First-principles data

Formula & Space group & Case & Method & Remark & Result & experimental value \\
\hline
Sc$_4$CoAl$_3$ intermetallic & P4/mmm & - & r2SCAN & - & cell parameter a 3.284 Å; cell parameter along the c axis 13.66 Å & - \\
MgCo$_2$P$_2$ (magnesium cobalt phosphide) & I4/mmm & $\mathrm{Ca_{Mg}}$, 1 in 5 & r2SCAN & - & cell parameter a 3.740 Å; cell parameter along the c axis 9.105 Å; average distance from the dopant site to its 16 nearest neighbors 2.926 Å; relative change in volume per atom 1.744 % & - \\
LaAg$_4$Si$_2$ (lanthanum silver silicide) & P2/m & - & r2SCAN & - & cell parameter a 4.306 Å; length of lattice vector b 4.308 Å; cell parameter along the c axis 7.518 Å; ρ 7.785 g/cm^3; mean nearest-neighbour distance 2.617 Å; mean separation ⟨d⟩ between silver and its 2 closest neighbors 2.585 Å & - \\
thortveitite-type Sc2Ge2O7 & C2/m & Li substituting for Ge, 1 in 6 & HSE06 & - & cell parameter a 6.501 Å; length of lattice vector b 8.866 Å; cell parameter along the c axis 4.925 Å; average distance from the dopant site to its 4 nearest neighbors 1.974 Å; relative change in volume per atom 1.055 % & - \\
Sc$_{12}$ZnIn$_3$ intermetallic & P4/mmm & $\mathrm{Sn_{In}}$ (site 2 of 2), 1 in 6 & r2SCAN & - & cell parameter a 4.495 Å; cell parameter along the c axis 17.92 Å; average distance from the dopant site to its 12 nearest neighbors 3.191 Å; relative change in volume per atom -0.160 % & - \\
RhCo$_2$Ag intermetallic & P3m1 & $\mathrm{Ni_{Co}}$ (next to 9 Co and 3 Rh), 1 in 18 & r2SCAN & doubtful: the cells may differ in a second way, such as a distortion that only some of them made, so their differences needn't come from the stated change & cell parameter a 2.675 Å; cell parameter along the c axis 8.609 Å; average distance from the dopant site to its 12 nearest neighbors 2.584 Å; relative change in volume per atom 0.213 % & - \\
Mo4SSe6Te & Pm & - & r2SCAN+D3(BJ) & - & cell parameter a 5.734 Å; length of lattice vector b 3.313 Å; cell parameter along the c axis 13.12 Å & - \\
Ba$_3$LaIn$_4$ intermetallic & P4/mmm & - & r2SCAN & - & cell parameter a 4.175 Å; cell parameter along the c axis 16.84 Å; ρ 5.715 g/cm^3; mean nearest-neighbour distance 3.577 Å; mean separation ⟨d⟩ between barium and its 8 closest neighbors 3.700 Å & - \\
PdN$_2$O$_6$ & - & freestanding sheet & HSE06 & - & cell parameter a 5.742 Å; length of lattice vector b 8.168 Å; out-of-plane distance between the outermost atoms 4.361 Å & - \\
SrIrCuO$_5$ (strontium iridium copper oxide) & C2/c & - & r2SCAN & - & cell parameter a 6.346 Å; length of lattice vector b 9.405 Å; cell parameter along the c axis 7.191 Å; ρ 6.932 g/cm^3; mean nearest-neighbour distance 1.970 Å; lattice angle β of the conventional cell 109.1 degrees & - \\
ordered InTe$_{0.5}$Se$_{0.25}$S$_{0.25}$ & R3m & $\mathrm{As_{Te}}$ (site 1 of 2), 1 in 8 & r2SCAN+D3(BJ) & - & cell parameter a 4.148 Å; cell parameter along the c axis 50.07 Å; average distance from the dopant site to its 3 nearest neighbors 2.588 Å; relative change in volume per atom -1.929 % & - \\
Sr$_2$SnI$_6$ (strontium tin iodide) & C2/m & - & HSE06+D3 & - & cell parameter a 19.74 Å; length of lattice vector b 4.712 Å; cell parameter along the c axis 9.031 Å; ρ 4.225 g/cm^3; mean nearest-neighbour distance 3.237 Å; lattice angle β of the conventional cell 99.07 degrees & - \\
CaSr$_2$NAs & Imma & $\mathrm{S_{As}}$, 1 in 6 & r2SCAN & - & cell parameter a 7.210 Å; length of lattice vector b 9.385 Å; cell parameter along the c axis 7.250 Å; average distance from the dopant site to its 11 nearest neighbors 3.493 Å; relative change in volume per atom -0.243 % & - \\
c-TiS$_2$ & - & $\mathrm{P_{Ti}}$, 1 in 16 & r2SCAN & - & cell parameter a 9.798 Å; average distance from the dopant site to its 6 nearest neighbors 2.271 Å; relative change in volume per atom -0.350 % & - \\
Co$_2$NiAgAl$_4$ intermetallic & C2/m & $\mathrm{Fe_{Co}}$, 1 in 8 & r2SCAN & - & cell parameter a 5.983 Å; length of lattice vector b 11.66 Å; cell parameter along the c axis 2.907 Å; average distance from the dopant site to its 14 nearest neighbors 2.681 Å; relative change in volume per atom 0.867 % & - \\
ScVAu$_4$ intermetallic & P4/mmm & - & r2SCAN & - & cell parameter a 3.482 Å; cell parameter along the c axis 8.633 Å & - \\
Ta$_2$Se (tantalum selenide) & P4/nmm & $\mathrm{Re_{Ta}}$ (14-fold site), 1 in 16 & r2SCAN+D3(BJ) & - & cell parameter a 3.352 Å; cell parameter along the c axis 9.929 Å; average distance from the dopant site to its 14 nearest neighbors 2.987 Å; relative change in volume per atom -0.491 % & - \\
Mg$_2$Sc$_3$Cu intermetallic & P4/mmm & $\mathrm{Pb_{Mg}}$, 1 in 8 & r2SCAN & - & cell parameter a 3.267 Å; cell parameter along the c axis 11.97 Å; average distance from the dopant site to its 12 nearest neighbors 3.206 Å; relative change in volume per atom -0.438 % & - \\
IrRhNi2 & P4mm & Mn substituting for Ni (next to 4 Ir and 8 Ni), 1 in 16 & PBEsol & - & cell parameter a 2.651 Å; cell parameter along the c axis 6.947 Å; average distance from the dopant site to its 12 nearest neighbors 2.551 Å; relative change in volume per atom 0.350 % & - \\
MgSc3Pt2 & Pmc21 & Hf substituting for Sc (site 1 of 3), 1 in 12 & r2SCAN & - & cell parameter a 4.449 Å; length of lattice vector b 8.152 Å; cell parameter along the c axis 6.601 Å; average distance from the dopant site to its 3 nearest neighbors 2.797 Å; relative change in volume per atom -0.347 % & - \\
ordered LiCl$_{0.5}$Br$_{0.5}$ & P$\bar{4}$m2 & - & r2SCAN & - & cell parameter a 3.990 Å; cell parameter along the c axis 5.635 Å & - \\
Mg4RhGa & I4/mcm & Cd substituting for Ga, 1 in 4 & r2SCAN & - & cell parameter a 6.521 Å; cell parameter along the c axis 10.97 Å; average distance from the dopant site to its 10 nearest neighbors 2.863 Å; relative change in volume per atom 1.679 % & - \\
CoNiAl$_6$ intermetallic & P$\bar{6}$m2 & $\mathrm{Fe_{Ni}}$, 1 in 4 & r2SCAN & - & cell parameter a 4.127 Å; cell parameter along the c axis 7.506 Å; average distance from the dopant site to its 11 nearest neighbors 2.561 Å; relative change in volume per atom -0.284 % & - \\
Pt5Sn2 & P4/mmm & - & r2SCAN & - & cell parameter a 4.022 Å; cell parameter along the c axis 7.597 Å & - \\
Ba$_2$ScP$_2$ (barium scandium phosphide) & C2/c & - & r2SCAN & - & cell parameter a 9.678 Å; length of lattice vector b 13.06 Å; cell parameter along the c axis 6.580 Å & - \\
MoSi2-type Au2Al & I4/mmm & - & r2SCAN & - & cell parameter a 9.429 Å; cell parameter along the c axis 17.68 Å & - \\
KScSe$_2$ (potassium scandium selenide) & R$\bar{3}$m & - & HSE06 & - & cell parameter a 3.993 Å; cell parameter along the c axis 22.74 Å; ρ 3.839 g/cm^3; mean nearest-neighbour distance 2.870 Å; shortest interatomic distance 2.738 Å & - \\
RuSn$_2$ intermetallic & I4/mcm & $\mathrm{Fe_{Ru}}$, 25% Fe & PBEsol & - & cell parameter a 6.418 Å; cell parameter along the c axis 5.558 Å; average distance from the dopant site to its 10 nearest neighbors 2.789 Å; relative change in volume per atom -0.779 % & - \\
B2 YIn & Pm-3m & - & r2SCAN & - & cell parameter a 3.754 Å & a = 3.81 Å (diffraction) \\
As2S3 & Pnma & - & r2SCAN+D3(BJ) & - & cell parameter a 11.18 Å; length of lattice vector b 3.533 Å; cell parameter along the c axis 11.08 Å & - \\
Y$_3$SnTe$_2$ (yttrium tin telluride) & C2/c & - & r2SCAN & - & cell parameter a 7.620 Å; length of lattice vector b 13.14 Å; cell parameter along the c axis 7.595 Å & - \\
CdAg$_2$SiSSe$_3$ & Cm & $\mathrm{Na_{Cd}}$, 1 in 4 & r2SCAN & - & cell parameter a 8.249 Å; length of lattice vector b 8.261 Å; cell parameter along the c axis 7.119 Å; average distance from the dopant site to its 4 nearest neighbors 2.795 Å; relative change in volume per atom 0.323 % & - \\